Computed values

ZrO2 (zirconia) (P42/nmc, no. 137) | r2SCAN meta-GGA | volume: 11 A^3/atom [observed: volume = 11.16 Å³/atom (diffraction)]
CaLa2CuAl3Ge2 (Amm2) | HSE06 hybrid DFT | calculated energy band gap: 0.0 eV
CuAgZn (I4mm, no. 107) | SOGGA11 (remark: doubtful: it relaxed to a cell whose proportions differ from the given one's by over 8%) | volume: 15 A^3/atom
Al2AgLi (P4/mmm, no. 123), lattice fixed to that of PdAgAl2 | HSEsol | calculated energy band gap: 0.0 eV
ordered ZnGe0.5Si0.5P2 (I-4, no. 82) | r2SCAN meta-GGA | volume: 19 A^3/atom
NaBeP (P4/nmm) | r2SCAN meta-GGA | reciprocal of the direction-averaged inverse hole effective mass: 0.387 m_0
BiEu2Na3S6 (C2/m, no. 12) | DFT (PBEsol) | Eu–neighbour distance averaged over the 6 closest atoms: 2.784 Å | Bi–neighbour distance averaged over the 6 closest atoms: 2.798 Å
alpha-cadmium diphosphide, (001) in-plane biaxial strain of -1.2% | M05-2X | calculated min. direct gap: 4.287 eV [observed: unstrained CdP2 (P43212): band gap = 2.02 eV (single crystal, 293 K)]
GaZn3Ni3 (R-3m, no. 166) | PET-OMat-S (machine-learned potential) | bulk elastic modulus: 126 GPa
PdSi2 (Fm-3m, no. 225) | HSE06 hybrid DFT | average DOS within approximately ±0.4 eV of the Fermi level: 0.242 states/eV per atom
AgBa2SbO6 (I4/m, no. 87) | N12 | electron effective mass: 1.98 m_0
cinnabar-type cadmium telluride, (10-10) in-plane biaxial strain of +2.4% | PET-MAD-S 1.6 (machine-learned potential) | volume: 32 A^3/atom [observed: unstrained CdTe (F-43m): volume = 34.01 Å³/atom (diffraction)]